{"formula": "tetragonal FeTe", "sg": "P4/nmm", "case": "sheet, 3 layers", "observed": "FeTe (P4/nmm): work function = 4.43 eV (film, 10 layers, (001) face, UPS)", "xc": "PBE+D3(BJ)", "work function [eV]": 4.29}
{"formula": "Ni1 Pt1 Si2(010) slab", "sg": "Pmc2₁", "case": "17.6 Å thick", "xc": "optB88-vdW", "work function [eV]": 4.69}
{"formula": "Co1 Ge1 Ni1 Si1(110) slab", "sg": "Pmm2", "case": "4.4 Å thick", "xc": "PBEsol", "remark": "doubtful: the cells may differ in a second way, such as a distortion that only some of them made, so their differences needn't come from the stated change", "work function [eV]": 4.90}
{"formula": "TaNbAsP", "sg": "Imm2", "case": "(010) surface, 5.1 Å film", "xc": "r2SCAN", "work function [eV]": 4.50}
{"formula": "HfPdSi", "sg": "Pnma", "case": "(010) surface, 5.8 Å film", "xc": "PBEsol", "work function [eV]": 4.44}
{"formula": "Al6 Lu1 Th1(112̄0) slab", "sg": "P6̄m2", "case": "12.6 Å thick", "xc": "r2SCAN+D3(BJ)-ATM", "work function [eV]": 3.83}
{"formula": "Na1 O2", "case": "(010)-oriented slab, thickness ≈ 8 Å", "xc": "PBEsol", "work function [eV]": 4.74}
{"formula": "Ga3 Ta1(100) slab", "sg": "I4/mmm", "case": "7.6 Å thick", "xc": "PBEsol", "work function [eV]": 4.52}
{"formula": "AlB2-type ZrB₂(112̄0) slab", "case": "7.9 Å thick", "observed": "ZrB2 (P6/mmm): work function = 3.7 eV (probably effective work function, thermionic emission)", "xc": "r2SCAN", "work function [eV]": 3.97}
{"formula": "Co1 Ni1 Si4(100) slab", "sg": "P4/nmm", "case": "3.8 Å thick", "xc": "LDA", "work function [eV]": 4.83}
{"formula": "Co1 Ni1(101̄0) slab", "sg": "R3̄m", "case": "5.6 Å thick", "xc": "PBEsol", "work function [eV]": 4.81}
{"formula": "Sc2TaNbN4", "sg": "P-6m2", "case": "(11-20) surface, 7.7 Å film", "xc": "PBE", "work function [eV]": 3.42}
{"formula": "Ga1 In1 Te2", "case": "Cd replacing Ga (Cd_{Ga}) in a sheet, 1 in every 9 substituted", "xc": "PBE", "work function [eV]": 5.13}
{"formula": "CaC2-type YC₂(100) slab", "case": "5.4 Å thick", "xc": "PBEsol", "work function [eV]": 3.24}
{"formula": "Au2 Ti1", "case": "(001)-oriented slab, approximately 13 Å thick, with Hg on the outermost Au sites", "xc": "WC", "work function [eV]": 4.56}
{"formula": "Mo2 S1 Te7 W2", "sg": "Pm", "case": "freestanding sheet, thickness 1 layer", "xc": "PBE+rVV10L", "remark": "doubtful", "work function [eV]": 4.44}
{"formula": "S2 Se2 Sn1 Zr1", "sg": "Pm", "case": "freestanding sheet, 3L", "xc": "optB86b-vdW", "remark": "doubtful", "work function [eV]": 6.16}
{"formula": "MnP-type NiSi", "sg": "Pnma", "case": "(100) surface, 5.1 Å film", "observed": "NiSi (Pnma): work function = 4.7 eV", "xc": "PBE", "work function [eV]": 4.73}
{"formula": "Bi1 Sb1 Te3", "case": "neutral Bi-on-Te antisite defect (Bi_{Te}) (next to 2 Bi and 1 Sb) in a sheet, 20-atom supercell", "xc": "PBEsol", "remark": "doubtful", "work function [eV]": 4.84}
{"formula": "Hf1 Mo1 N2(112̄0) slab", "sg": "P6̄m2", "case": "7.3 Å thick", "xc": "PBEsol", "work function [eV]": 4.09}
{"formula": "CsMn2P2", "sg": "I4/mmm", "case": "(101) surface, 3.7 Å film", "xc": "PBE", "work function [eV]": 3.83}
{"formula": "dhcp Pd(0001) slab", "sg": "P6₃/mmc", "case": "4.5 Å thick", "observed": "Pd (Fm-3m): work function = 5.22 eV (polycrystal, photoelectric effect)", "xc": "PBEsol", "work function [eV]": 5.36}
{"formula": "Hf1 Ir3", "case": "(111)-oriented slab, approximately 9 Å thick, with V on the outermost Hf sites", "xc": "r2SCAN", "work function [eV]": 5.06}
{"formula": "ZrTi2", "sg": "P-6m2", "case": "(11-20) surface, 9.4 Å film", "xc": "r2SCAN", "work function [eV]": 4.28}